Relaxed structures from a DFT study of As on W's site in WSe2 (P63/mmc)

They can include metastable forms and reference structures, such as a clean host or a free molecule. Learned potentials proposed many of the starting structures, and made any amorphous part.

A periodic cell (AsSe36W17, charge -3), relaxed in HSE06:
54
Lattice="9.9001 0 0 4.95 8.5737 0 0 0 13.1509" pbc="T T T"
Se 1.796 0.908 1.573
Se 4.97 0.93 1.56
Se 8.114 0.903 1.567
Se 6.593 3.825 1.645
Se 9.894 3.851 1.644
Se 4.954 6.68 1.646
Se 8.263 6.66 1.649
Se 11.54 6.679 1.606
Se 3.272 3.801 1.659
As 9.905 1.421 3.292
W 3.421 1.856 3.288
W 6.481 1.899 3.284
W 4.931 4.765 3.286
W 8.247 4.773 3.283
W 11.528 4.824 3.285
W 6.635 7.616 3.287
W 9.914 7.642 3.287
W 13.145 7.575 3.289
Se 3.272 3.802 4.914
Se 6.596 3.825 4.922
Se 9.892 3.838 4.918
Se 4.956 6.677 4.931
Se 8.262 6.657 4.922
Se 1.797 0.905 5.002
Se 4.974 0.927 5.013
Se 8.115 0.904 5.008
Se 11.538 6.674 4.969
Se 3.3 1.9 8.21
Se 6.598 1.899 8.21
Se 9.899 1.903 8.208
Se 4.946 4.759 8.204
Se 8.251 4.755 8.204
Se 11.544 4.756 8.206
Se 6.596 7.61 8.21
Se 9.898 7.617 8.212
Se 13.199 7.618 8.208
W 1.654 0.95 9.863
W 4.952 0.955 9.868
W 8.255 0.951 9.864
W 3.302 3.811 9.864
W 6.601 3.811 9.862
W 9.901 3.811 9.867
W 4.95 6.663 9.865
W 8.25 6.66 9.865
W 11.556 6.665 9.864
Se 3.296 1.899 11.521
Se 6.603 1.9 11.521
Se 9.9 1.899 11.522
Se 4.95 4.757 11.524
Se 8.245 4.754 11.525
Se 11.546 4.757 11.523
Se 6.597 7.612 11.518
Se 9.899 7.612 11.518
Se 13.199 7.616 11.52

A periodic cell (AsSe36W17, charge +1, net moment 2 μB), relaxed in HSE06:
54
Lattice="9.9001 0 0 4.95 8.5737 0 0 0 13.1509" pbc="T T T"
Se 1.738 0.819 1.609
Se 4.919 0.931 1.575
Se 3.291 3.81 1.621
Se 9.828 3.962 1.611
Se 8.287 6.696 1.58
Se 11.513 6.661 1.582
Se 6.605 3.805 1.652
Se 4.943 6.671 1.652
Se 8.207 0.929 1.769
W 3.349 1.897 3.285
W 6.471 1.868 3.281
As 10.487 2.248 3.292
W 4.943 4.753 3.285
W 11.562 4.809 3.287
W 8.22 4.877 3.287
W 6.677 7.537 3.285
W 13.107 7.526 3.284
W 9.893 7.623 3.285
Se 8.218 0.931 4.783
Se 6.605 3.801 4.916
Se 4.943 6.671 4.918
Se 1.747 0.818 4.966
Se 4.924 0.932 4.992
Se 3.293 3.809 4.95
Se 9.827 3.964 4.967
Se 8.288 6.697 4.991
Se 11.514 6.663 4.988
Se 3.288 1.899 8.21
Se 6.592 1.895 8.206
Se 9.886 1.897 8.207
Se 4.938 4.756 8.21
Se 8.238 4.755 8.21
Se 11.539 4.755 8.21
Se 6.586 7.613 8.211
Se 9.89 7.615 8.213
Se 13.188 7.617 8.206
W 1.641 0.952 9.859
W 4.945 0.953 9.859
W 8.243 0.95 9.859
W 3.293 3.808 9.859
W 6.594 3.805 9.858
W 9.894 3.806 9.858
W 4.941 6.668 9.86
W 8.243 6.666 9.859
W 11.546 6.667 9.859
Se 3.287 1.899 11.509
Se 6.591 1.896 11.512
Se 9.886 1.897 11.511
Se 4.939 4.756 11.508
Se 8.237 4.755 11.506
Se 11.538 4.755 11.508
Se 6.587 7.614 11.507
Se 9.89 7.615 11.505
Se 13.187 7.618 11.512

A periodic cell (AsSe36W17, charge -1, net moment 2 μB), relaxed in HSE06:
54
Lattice="9.9001 0 0 4.95 8.5737 0 0 0 13.1509" pbc="T T T"
Se 1.741 0.846 1.58
Se 4.938 0.94 1.6
Se 8.183 0.912 1.647
Se 3.288 3.807 1.63
Se 9.85 3.95 1.582
Se 8.278 6.692 1.596
Se 11.529 6.668 1.607
Se 6.61 3.796 1.662
Se 4.939 6.682 1.663
W 3.337 1.891 3.285
W 6.52 1.856 3.285
As 10.353 2.17 3.284
W 4.934 4.75 3.285
W 11.551 4.797 3.286
W 8.237 4.857 3.285
W 6.67 7.563 3.286
W 9.896 7.625 3.285
W 13.118 7.577 3.285
Se 8.184 0.913 4.923
Se 3.288 3.806 4.941
Se 6.61 3.796 4.908
Se 4.939 6.682 4.908
Se 1.743 0.846 4.989
Se 4.937 0.94 4.97
Se 9.85 3.948 4.99
Se 8.279 6.69 4.975
Se 11.529 6.668 4.965
Se 3.291 1.901 8.208
Se 6.593 1.897 8.203
Se 9.889 1.899 8.205
Se 4.942 4.759 8.206
Se 8.24 4.757 8.208
Se 11.541 4.757 8.207
Se 6.588 7.615 8.209
Se 9.892 7.617 8.21
Se 13.191 7.619 8.203
W 1.645 0.952 9.858
W 4.948 0.955 9.86
W 8.245 0.951 9.859
W 3.296 3.81 9.859
W 6.595 3.806 9.858
W 9.896 3.809 9.859
W 4.943 6.668 9.859
W 8.244 6.667 9.859
W 11.55 6.668 9.858
Se 3.29 1.9 11.51
Se 6.594 1.897 11.514
Se 9.889 1.899 11.513
Se 4.942 4.757 11.511
Se 8.239 4.756 11.508
Se 11.542 4.757 11.509
Se 6.589 7.616 11.509
Se 9.893 7.615 11.507
Se 13.19 7.618 11.514

A periodic cell (AsSe36W17, charge +1), relaxed in DD-RSH-CAM:
54
Lattice="9.9001 0 0 4.95 8.5737 0 0 0 13.1509" pbc="T T T"
Se 1.744 0.832 1.614
Se 4.944 0.942 1.595
Se 3.304 3.812 1.617
Se 9.814 3.943 1.622
Se 11.503 6.636 1.585
Se 4.951 6.688 1.64
Se 8.292 6.702 1.556
Se 8.189 0.888 1.667
Se 6.62 3.784 1.666
W 13.093 7.568 3.237
W 6.501 1.844 3.321
W 3.341 1.914 3.286
As 10.412 2.202 3.299
W 4.951 4.762 3.285
W 11.574 4.789 3.289
W 8.214 4.898 3.287
W 6.698 7.524 3.288
W 9.884 7.616 3.285
Se 8.176 0.936 4.88
Se 6.616 3.803 4.929
Se 4.931 6.703 4.899
Se 1.734 0.813 4.964
Se 4.906 0.934 4.986
Se 3.303 3.819 4.956
Se 9.839 3.963 4.967
Se 8.297 6.696 5.015
Se 11.537 6.676 4.97
Se 3.289 1.899 8.207
Se 6.591 1.894 8.201
Se 9.887 1.897 8.204
Se 4.94 4.757 8.207
Se 8.241 4.755 8.206
Se 11.539 4.754 8.205
Se 6.587 7.614 8.208
Se 9.89 7.615 8.21
Se 13.19 7.617 8.204
W 1.644 0.954 9.858
W 4.947 0.956 9.859
W 8.244 0.951 9.859
W 3.295 3.809 9.859
W 6.596 3.806 9.856
W 9.896 3.808 9.858
W 4.943 6.67 9.861
W 8.244 6.667 9.858
W 11.549 6.667 9.858
Se 3.287 1.899 11.512
Se 6.592 1.898 11.513
Se 9.886 1.898 11.513
Se 4.94 4.757 11.51
Se 8.238 4.755 11.509
Se 11.539 4.756 11.511
Se 6.589 7.617 11.511
Se 9.89 7.615 11.507
Se 13.186 7.618 11.517

A periodic cell (AsSe36W17, net moment 1 μB), relaxed in DD-RSH-CAM:
54
Lattice="9.9001 0 0 4.95 8.5737 0 0 0 13.1509" pbc="T T T"
Se 1.734 0.832 1.61
Se 4.931 0.941 1.59
Se 3.289 3.808 1.62
Se 9.832 3.951 1.614
Se 8.287 6.696 1.58
Se 11.523 6.66 1.595
Se 8.194 0.918 1.671
Se 6.612 3.797 1.658
Se 4.942 6.681 1.655
W 6.514 1.846 3.284
W 3.341 1.899 3.286
As 10.384 2.187 3.295
W 4.938 4.751 3.285
W 11.559 4.798 3.288
W 8.227 4.875 3.288
W 6.679 7.546 3.285
W 9.891 7.621 3.285
W 13.109 7.576 3.278
Se 8.203 0.926 4.878
Se 6.611 3.795 4.913
Se 4.939 6.683 4.911
Se 1.741 0.827 4.967
Se 4.932 0.94 4.979
Se 3.291 3.808 4.952
Se 9.834 3.955 4.968
Se 8.288 6.697 4.992
Se 11.529 6.666 4.973
Se 3.29 1.899 8.205
Se 6.592 1.896 8.2
Se 9.888 1.898 8.202
Se 4.941 4.758 8.204
Se 8.24 4.756 8.205
Se 11.54 4.756 8.204
Se 6.588 7.615 8.206
Se 9.892 7.617 8.207
Se 13.19 7.618 8.2
W 1.644 0.952 9.859
W 4.947 0.955 9.859
W 8.244 0.951 9.859
W 3.295 3.809 9.859
W 6.595 3.806 9.858
W 9.895 3.808 9.858
W 4.942 6.669 9.859
W 8.244 6.667 9.859
W 11.549 6.667 9.858
Se 3.288 1.9 11.513
Se 6.592 1.897 11.517
Se 9.888 1.899 11.515
Se 4.941 4.757 11.513
Se 8.239 4.756 11.511
Se 11.54 4.757 11.512
Se 6.589 7.616 11.512
Se 9.892 7.616 11.51
Se 13.189 7.618 11.517

A periodic cell (AsSe36W17, charge -2, net moment 1 μB), relaxed in DD-RSH-CAM with forces of up to 0.12 eV/Å left:
54
Lattice="9.9001 0 0 4.95 8.5737 0 0 0 13.1509" pbc="T T T"
Se 1.748 0.845 1.571
Se 4.954 0.946 1.591
Se 3.275 3.8 1.637
Se 9.854 3.961 1.571
Se 8.278 6.693 1.599
Se 11.543 6.683 1.604
Se 8.213 0.932 1.661
Se 6.603 3.804 1.656
Se 4.944 6.67 1.656
W 3.352 1.865 3.284
W 6.536 1.874 3.283
As 10.374 2.186 3.285
W 4.933 4.75 3.285
W 11.532 4.822 3.285
W 8.229 4.856 3.284
W 6.662 7.554 3.285
W 9.906 7.634 3.285
W 13.149 7.584 3.288
Se 8.213 0.928 4.911
Se 3.275 3.799 4.932
Se 6.604 3.804 4.912
Se 4.944 6.669 4.917
Se 1.751 0.845 4.996
Se 4.955 0.945 4.978
Se 9.852 3.958 5.002
Se 8.279 6.691 4.971
Se 11.543 6.681 4.968
Se 3.298 1.905 8.204
Se 6.6 1.901 8.198
Se 9.896 1.904 8.201
Se 4.947 4.762 8.202
Se 8.245 4.761 8.205
Se 11.547 4.761 8.204
Se 6.594 7.618 8.205
Se 9.898 7.622 8.206
Se 13.197 7.624 8.196
W 1.649 0.954 9.858
W 4.952 0.958 9.861
W 8.248 0.953 9.859
W 3.3 3.812 9.859
W 6.598 3.806 9.859
W 9.899 3.812 9.86
W 4.944 6.671 9.86
W 8.247 6.669 9.859
W 11.555 6.671 9.857
Se 3.296 1.904 11.515
Se 6.601 1.9 11.522
Se 9.896 1.903 11.517
Se 4.947 4.761 11.517
Se 8.244 4.761 11.513
Se 11.549 4.762 11.514
Se 6.595 7.619 11.514
Se 9.9 7.619 11.512
Se 13.196 7.624 11.52

A periodic cell (AsSe36W17, charge -3), relaxed in DD-RSH-CAM:
54
Lattice="9.9001 0 0 4.95 8.5737 0 0 0 13.1509" pbc="T T T"
Se 1.795 0.909 1.569
Se 4.97 0.93 1.556
Se 8.114 0.903 1.562
Se 6.594 3.824 1.642
Se 9.895 3.852 1.641
Se 4.954 6.679 1.643
Se 8.263 6.662 1.645
Se 11.54 6.681 1.601
Se 3.27 3.8 1.656
As 9.904 1.427 3.291
W 3.42 1.854 3.288
W 6.482 1.897 3.284
W 4.93 4.764 3.286
W 8.249 4.775 3.283
W 11.527 4.827 3.285
W 6.635 7.617 3.287
W 9.915 7.642 3.287
W 13.145 7.574 3.29
Se 3.271 3.801 4.917
Se 6.597 3.824 4.924
Se 9.893 3.838 4.921
Se 4.956 6.676 4.934
Se 8.263 6.658 4.926
Se 1.796 0.905 5.005
Se 4.975 0.927 5.018
Se 8.116 0.904 5.013
Se 11.539 6.676 4.975
Se 3.3 1.9 8.207
Se 6.598 1.898 8.206
Se 9.899 1.903 8.205
Se 4.946 4.759 8.199
Se 8.251 4.755 8.2
Se 11.544 4.755 8.202
Se 6.596 7.609 8.205
Se 9.898 7.617 8.208
Se 13.199 7.618 8.203
W 1.654 0.949 9.863
W 4.952 0.955 9.869
W 8.255 0.951 9.864
W 3.303 3.811 9.864
W 6.601 3.811 9.861
W 9.9 3.812 9.867
W 4.949 6.663 9.865
W 8.251 6.66 9.865
W 11.556 6.665 9.864
Se 3.295 1.899 11.526
Se 6.603 1.9 11.525
Se 9.9 1.899 11.526
Se 4.95 4.757 11.529
Se 8.244 4.753 11.529
Se 11.546 4.756 11.527
Se 6.596 7.612 11.522
Se 9.898 7.612 11.522
Se 13.199 7.616 11.524

A periodic cell (AsSe36W17, charge +1, net moment 2 μB), relaxed in DD-RSH-CAM:
54
Lattice="9.9001 0 0 4.95 8.5737 0 0 0 13.1509" pbc="T T T"
Se 1.737 0.82 1.605
Se 4.92 0.932 1.571
Se 3.291 3.81 1.617
Se 6.604 3.805 1.646
Se 9.828 3.961 1.607
Se 4.943 6.671 1.647
Se 8.287 6.696 1.575
Se 11.515 6.662 1.578
Se 8.208 0.929 1.761
W 3.35 1.897 3.285
W 6.474 1.87 3.28
As 10.482 2.246 3.292
W 4.943 4.754 3.285
W 11.562 4.809 3.287
W 8.217 4.876 3.287
W 6.675 7.536 3.285
W 13.111 7.528 3.284
W 9.893 7.623 3.285
Se 8.22 0.931 4.791
Se 6.604 3.801 4.921
Se 4.943 6.671 4.924
Se 1.746 0.818 4.971
Se 4.926 0.932 4.996
Se 3.292 3.809 4.954
Se 9.827 3.963 4.971
Se 8.288 6.697 4.995
Se 11.515 6.663 4.992
Se 3.287 1.899 8.206
Se 6.592 1.894 8.202
Se 9.886 1.897 8.203
Se 4.938 4.756 8.206
Se 8.238 4.755 8.207
Se 11.538 4.755 8.206
Se 6.586 7.613 8.208
Se 9.89 7.615 8.209
Se 13.188 7.617 8.202
W 1.641 0.953 9.859
W 4.946 0.954 9.859
W 8.243 0.95 9.859
W 3.293 3.808 9.859
W 6.594 3.805 9.858
W 9.894 3.806 9.858
W 4.941 6.668 9.86
W 8.243 6.666 9.859
W 11.547 6.667 9.859
Se 3.287 1.899 11.512
Se 6.591 1.895 11.516
Se 9.886 1.897 11.515
Se 4.939 4.755 11.512
Se 8.236 4.754 11.51
Se 11.538 4.755 11.512
Se 6.587 7.614 11.511
Se 9.89 7.615 11.509
Se 13.187 7.618 11.516

A periodic cell (AsSe36W17, charge -1, net moment 2 μB), relaxed in DD-RSH-CAM:
54
Lattice="9.9001 0 0 4.95 8.5737 0 0 0 13.1509" pbc="T T T"
Se 1.74 0.847 1.576
Se 4.938 0.941 1.595
Se 8.184 0.913 1.642
Se 3.288 3.807 1.626
Se 9.85 3.949 1.579
Se 8.279 6.692 1.591
Se 11.529 6.669 1.602
Se 6.611 3.796 1.658
Se 4.939 6.683 1.659
W 3.338 1.892 3.285
W 6.519 1.857 3.285
As 10.349 2.168 3.284
W 4.935 4.751 3.285
W 11.552 4.797 3.286
W 8.236 4.858 3.285
W 6.67 7.561 3.286
W 9.896 7.625 3.285
W 13.119 7.577 3.285
Se 8.184 0.913 4.927
Se 3.288 3.806 4.945
Se 6.611 3.796 4.913
Se 4.939 6.682 4.913
Se 1.742 0.846 4.993
Se 4.938 0.94 4.974
Se 9.85 3.947 4.994
Se 8.28 6.691 4.98
Se 11.53 6.668 4.969
Se 3.291 1.9 8.204
Se 6.593 1.897 8.199
Se 9.889 1.899 8.201
Se 4.941 4.759 8.202
Se 8.24 4.756 8.204
Se 11.541 4.757 8.203
Se 6.588 7.615 8.205
Se 9.891 7.617 8.206
Se 13.191 7.619 8.198
W 1.645 0.952 9.858
W 4.948 0.955 9.86
W 8.245 0.951 9.859
W 3.296 3.81 9.858
W 6.595 3.806 9.858
W 9.896 3.809 9.859
W 4.942 6.668 9.859
W 8.244 6.667 9.859
W 11.55 6.668 9.858
Se 3.29 1.9 11.514
Se 6.594 1.897 11.519
Se 9.889 1.899 11.517
Se 4.942 4.757 11.515
Se 8.239 4.756 11.512
Se 11.542 4.757 11.513
Se 6.589 7.616 11.513
Se 9.892 7.615 11.511
Se 13.19 7.618 11.518

A periodic cell (AsSe36W17, charge -1), relaxed in DD-RSH-CAM with forces of up to 0.14 eV/Å left:
54
Lattice="9.9001 0 0 4.95 8.5737 0 0 0 13.1509" pbc="T T T"
Se 1.748 0.828 1.604
Se 4.94 0.942 1.593
Se 3.275 3.8 1.631
Se 9.84 3.967 1.606
Se 8.283 6.693 1.586
Se 11.532 6.671 1.602
Se 8.205 0.927 1.701
Se 6.602 3.803 1.659
Se 4.941 6.67 1.659
W 3.346 1.879 3.284
W 6.519 1.865 3.285
As 10.38 2.188 3.284
W 4.923 4.743 3.285
W 11.544 4.813 3.286
W 8.213 4.868 3.286
W 6.668 7.535 3.284
W 9.888 7.621 3.285
W 13.131 7.574 3.286
Se 8.206 0.925 4.869
Se 3.275 3.8 4.939
Se 6.602 3.802 4.911
Se 4.942 6.67 4.912
Se 1.751 0.827 4.963
Se 4.94 0.941 4.976
Se 9.839 3.964 4.967
Se 8.284 6.692 4.984
Se 11.533 6.671 4.968
Se 3.291 1.9 8.205
Se 6.592 1.897 8.2
Se 9.889 1.898 8.203
Se 4.941 4.758 8.205
Se 8.24 4.756 8.205
Se 11.54 4.756 8.204
Se 6.588 7.614 8.206
Se 9.892 7.618 8.206
Se 13.189 7.618 8.2
W 1.645 0.952 9.859
W 4.947 0.954 9.86
W 8.243 0.95 9.859
W 3.295 3.809 9.859
W 6.595 3.805 9.859
W 9.895 3.809 9.859
W 4.942 6.669 9.859
W 8.245 6.668 9.859
W 11.548 6.667 9.858
Se 3.289 1.899 11.514
Se 6.592 1.896 11.518
Se 9.888 1.899 11.514
Se 4.941 4.757 11.513
Se 8.239 4.756 11.511
Se 11.541 4.757 11.513
Se 6.589 7.615 11.513
Se 9.893 7.615 11.512
Se 13.189 7.617 11.518
